Calculated properties

When ordered Cd₀.₆Hg₀.₄Se [I4̄m2] is calculated with DFT (PBEsol), the V/N is 28.5 Å³ per atom.
We ran DFT (PBEsol) on the neutral Ti vacancy in ZrTi₂N₃ [P3̄m1] (24-atom cell) and found that its mean outward NN displacement Δr around the defect is 0.085 Å and its largest atomic shift in the host crystal is 0.096 Å.
When the (11-20) surface of NaNbO3 [R3c] (8.2 Å film) is calculated with PET-MAD-S 1.6 (machine-learned potential), the surface energy γ is 1.11 J/m².
When a neutral Pb vacancy (6-fold site) in Pb3ZrTi2O9 [Pm] (30-atom cell, from the pure elements) is calculated with LAK (remark: doubtful: it includes the strain energy of another functional's geometry), the defect formation energy is 4.51 eV.
When GaAlPAs [Pmm2] is calculated with r2SCANh, the calculated largest energy gap near the Fermi level is 2.034 eV and the calculated ε(lowest unoccupied) − ε(highest occupied) is 2.034 eV.
We ran DFT-LDA on InAs [I4̄m2] (under -1.5% of biaxial strain in the (001) plane) and found that its calculated ε(lowest unoccupied) − ε(highest occupied) is 0.000 eV.
We ran DFT (r2SCAN) on a (101)-oriented tetragonal PtS surface (18.3 Å film) (remark: doubtful: it includes the strain energy of another functional's geometry) and found that its surface energy γ is 0.91 J/m².
We ran PET-OMat-S (machine-learned potential) on the neutral Co vacancy in C15 ScCo₂ (24-atom cell, Co-rich) and found that its defect formation energy is 1.99 eV.
When Nb₂O₅ [Pmmn] is calculated with hybrid DFT (HSE06), the calculated band gap E_g is 3.64 eV. Experimentally, Nb2O5 (orthorhombic, Pbam) has a band gap of 3.5 eV.
We ran PET-OMAD-S (machine-learned potential) on Nb2SiC [P4/mmm] and found that its energy of mixing ΔE_mix (reference states: NbC and NbSi, both in space group Fm3̄m) is 383.0 meV per atom.
We ran DFT (PBE) on the (100) surface of ZrO2 [P42/nmc] (7.2 Å film) and found that its mean nearest-neighbour (NN) spacing is 2.025 Å, its vertical distance between the film's topmost and bottommost nuclei is 5.706 Å and its shortest interatomic distance d_min is 2.008 Å.
When the (101) surface of ScV4N5 [P4/mmm] (8.5 Å film) is calculated with DFT (PBEsol) (remark: doubtful: the cells may differ in a second way, such as a distortion that only some of them made, so their differences needn't come from the stated change), the vacuum work function is 2.98 eV.
We ran RPBE on a (111)-oriented bcc Fe surface (4.0 Å film) (remark: doubtful: it includes the strain energy of another functional's geometry) and found that its surface energy γ is 2.43 J/m². In the lab, Fe (δ, Im-3m) shows a mean surface energy of 2.08 J/m² (polycrystal).
When a (111)-oriented α-AuTi₃ surface [Pm3̄m] (9.3 Å film) is calculated with DFT (PBEsol), the mean nearest-neighbour (NN) spacing is 2.805 Å, the vertical distance between the film's topmost and bottommost nuclei is 6.934 Å and the shortest interatomic distance d_min is 2.802 Å.
When P substituting for N in δ′-NbN [P63/mmc] (1 in 18) is calculated with DFT (PBEsol), the ΔE_sub is 3.81 eV.
We ran DFT (PBE) on the (111) surface of Cs2GeCl6 [Fm-3m] (17.1 Å film) and found that its conduction band minimum below the vacuum level is 4.24 eV.
We ran DFT (PBEsol) on the (11-20) surface of MgBC [P-6m2] (10.0 Å film) and found that its mean nearest-neighbour (NN) spacing is 1.870 Å, its vertical distance between the film's topmost and bottommost nuclei is 9.729 Å and its shortest interatomic distance d_min is 1.540 Å.
When a (010)-oriented ordered AlAs₀.₂₅Sb₀.₇₅ surface [Cm] (4.3 Å film) is calculated with HSE03, the E_vac − E_VBM is 5.58 eV.
When neutral interstitial H in PtTe₂ [P3̄m1] (27-atom cell, Pt-rich) is calculated with DFT (r2SCAN), the defect formation energy is 0.85 eV.
When a sheet of WMoTe4 [Cm] (2 layers) is calculated with PBE+D3(BJ) (remark: doubtful), the E_vac − E_VBM is 4.69 eV.
We ran DFT-LDA on orthorhombic LiTiPO₅ and found that its unit-cell edge length a is 7.257 Å, its unit-cell parameter b is 6.338 Å and its cell length c is 7.143 Å. When it is measured, a = 7.401, b = 6.375, c = 7.235 Å (diffraction, on the paper's own axes).
We ran PBE+D4 on a (101)-oriented C16 Al₂Cu surface (7.6 Å film) (remark: doubtful: it includes the strain energy of another functional's geometry) and found that its surface energy γ is 1.55 J/m².
When Ge-site Sb (site 1 of 3) in ordered Sn₀.₅Ge₀.₅ [P3m1] (1 in 12) is calculated with DFT (PBEsol), the DOS within ~0.4 eV of E_F is 0.195 states/eV per atom.
When the (010) surface of TiNiGe [Pnma] (5.6 Å film) is calculated with DFT (PBE) (remark: doubtful: it includes the strain energy of another functional's geometry), the surface energy γ is 2.23 J/m².